With GGA-PBE, we obtain for rhombohedral AgBiSeTe (space group R3m) (+2.4% biaxial strain in the (11-20) plane) a m_h* (harmonic average over directions) of 0.279 m₀.
With HSE06+D3(BJ), we obtain for trigonal Cu2InGaO4 (space group P-3m1) a computed band gap of 1.87 eV.
With vdW-DF, we obtain for InGa3Se3S (space group P3m1) (-0.8% biaxial strain in the (0001) plane) a computed direct band gap of 0.999 eV.
With SevenNet-0 (machine-learned potential), we obtain for tetragonal In4SbAs2P (space group P-42m) (-2% biaxial strain in the (110) plane) a volume per atom of 29.9 Å³/atom.
With LDA, we obtain for rhombohedral MoSeTe (space group R3m) a m_h* (harmonic average over directions) of 1.058 m₀.
Calculations on MgZnO2 (space group Cm) (+4.5% uniaxial strain along [010], other dimensions held) with r2SCAN+rVV10 yield a m_h* (harmonic average over directions) of 1.230 m₀.
With GLLB-SC, we obtain for Pb2ZrTiO6 (space group P4mm) (remark: doubtful) an electron band mass of 1.09 m₀.
Calculations on ω-Zr (space group P6/mmm) with GGA-PBEsol yield a volume per atom of 22.6 Å³/atom. Measurements on Zr (Im-3m) find a volume of 23.72 Å³/atom (diffraction).
With r2SCAN+rVV10, we obtain for hexagonal TiTaS2Te2 (space group P-6m2) (at 1 GPa) a unit-cell parameter a of 3.446 Å, a lattice constant c of 13.12 Å, a ρ of 6.750 g/cm3, an average distance from each atom to its closest neighbor of 2.621 Å and an average Ta-site bond length (6 nearest neighbors) of 2.500 Å.
With GGA-PBE, we obtain for rhombohedral Ta3C2 (space group R3m) a volume per atom of 12.9 Å³/atom.
Calculations on monoclinic PbGe3 (space group Cm) with MACE-MPA-0 (machine-learned potential) yield a volume per atom of 27.5 Å³/atom.
Calculations on tetragonal HgBr (mercurous bromide) (space group I4/mmm) (+1.6% uniaxial strain along [100]) with optB88-vdW yield an electron band mass of 0.34 m₀.